Computed values

* Ba2H2O2BrCl in P3m1, 1 + 1 superlattice: DFT-r2SCAN mean atomic volume 22.8 Å^3/atom
* tetragonal Ta4V2FeRu in P4/mmm, #123, 2/2 SL: PET-OMat-S (machine-learned potential) mean atomic volume 15.4 Å^3/atom
* tetragonal AlGaSnBi2 in P4/nmm, #129, 1/1 SL: PBEsol+D3 mean atomic volume 24.9 Å^3/atom
* rock-salt CdTe in Fm-3m: DFT-PBEsol mean atomic volume 26.8 Å^3/atom [experiment: CdTe (F-43m): volume 34.01 Å³/atom (diffraction)]
* Cu2AlGaO4 in P2/m, 1 + 1 superlattice: DFT-HSE06 mean atomic volume 10.5 Å^3/atom
* ZrSnS2Se2 in Cc: DFT-PBEsol mean atomic volume 24.4 Å^3/atom
* Rh2SnSiS2 in P-1, 4 + 4 superlattice: DFT-PBEsol mean atomic volume 16.8 Å^3/atom
* orthorhombic YGe3 in Cmcm, #63: N12 mean atomic volume 19.5 Å^3/atom
* NbMoWAl in P4/mmm, 2 + 2 superlattice: DFT-PBEsol mean atomic volume 15.7 Å^3/atom
* BeHgSiGeAs4 in I-4, 1 + 1 superlattice: DFT-r2SCAN mean atomic volume 21.9 Å^3/atom
* hexagonal ZrPd2Ga in P63/mmc, #194: PET-OMAD-S (machine-learned potential) mean atomic volume 16.7 Å^3/atom
* orthorhombic LaCoInGaBi in Pmmm, #47, 1/1 SL: DFT-PBEsol mean atomic volume 23.3 Å^3/atom